Computed values

Within an independent-particle absorption spectrum (r²SCAN, shifted to HSE06's gap), MgPbRb2Br6 [C2/m] (gap: HSE06, wavelength: 589, thickness: 500) is found to have a theoretical absorption onset offset E_onset − E_g of 0.02 eV, a spread of the absorption onset energy E_onset between polarisations of 0.43 eV, an α at λ = 589 nm of 0.00 per μm, a photovoltaic efficiency limit for an absorber thickness of 500 nm of 0.0 %, an optical constant n at 589 nm of 1.96 and a refractive-index anisotropy at 589 nm of 0.017.
Within HSE06+D3, AuLiBr4 [C2/c] is found to have a formation energy per atom of -0.7 eV/atom.
Rh2O3 [R-3c] (no spin) was studied in r2SCAN, where its V/N equals 11 Å³/atom.
TiCu4S4 [I-42m] was studied in r2SCAN, where its ΔE_rxn for S(s) loss equals 0.90 eV per S atom and its weight loss as sulfur in the first decomposition step equals 14.9 %.
TiP2O6 [R-3] was studied in derived from G0W0 with the Bethe-Salpeter equation (from r²SCAN), where its theoretical abs(E_g,opt − 3.9 eV) equals 0.19 eV.
In the lab, Al3Ni2Ce (P6/mmm) shows a band gap of 0 eV (metallic, no gap). Within PBE, Al3Ni2Ce [P6/mmm] is found to have a theoretical VBM–CBM gap of 0.0 eV.
Within G₀W₀@r²SCAN, ZnS2O7 [C2/c] is found to have a G0W0-corrected r2SCAN minimum direct band gap of 8.52 eV and an energy of the minimum direct gap above E_g in r²SCAN-based G₀W₀ of 0.00 eV.
Within PBE, Mn5Ni2O12 [P-1] is found to have a density of 5.08 g/cc.
CdHgAsI [Pmma] was studied in HSE06, where its theoretical E_g (direct) equals 2.07 eV.
GeF2 [P212121] was studied in r²SCAN+D4, where its net magnetization equals 0.0 Bohr magnetons per atom.
Within a test of r²SCAN's magnetic order (no splitting calculated), Cr2CoH5 [I4mm] is found to have a HSE06-calculated average altermagnetic (AM) splitting of opposite-spin bands of 0.000 eV.
Within GW (G₀W₀@r²SCAN), BPS3 [P213] (start: r²SCAN) is found to have a theoretical VBM–CBM gap of 4.3 eV.
Within r2SCAN, SnScYI2 [P2/m] is found to have a V/N of 35 Å³/atom.
KGe2N3 [Cmc21] was studied in DD-r²SCANH with spin-orbit coupling, where its E_g^dir − E_g (DD-r2SCANH) equals 0.00 eV.
Within r²SCAN+rVV10, Li2AgSb [F-43m] is found to have a shear modulus of 25 GPa and an E of 65 GPa.
Within HSEsol, TlLiCs2F6 [Fm-3m] is found to have a net magnetization of 0.0 Bohr magnetons per atom.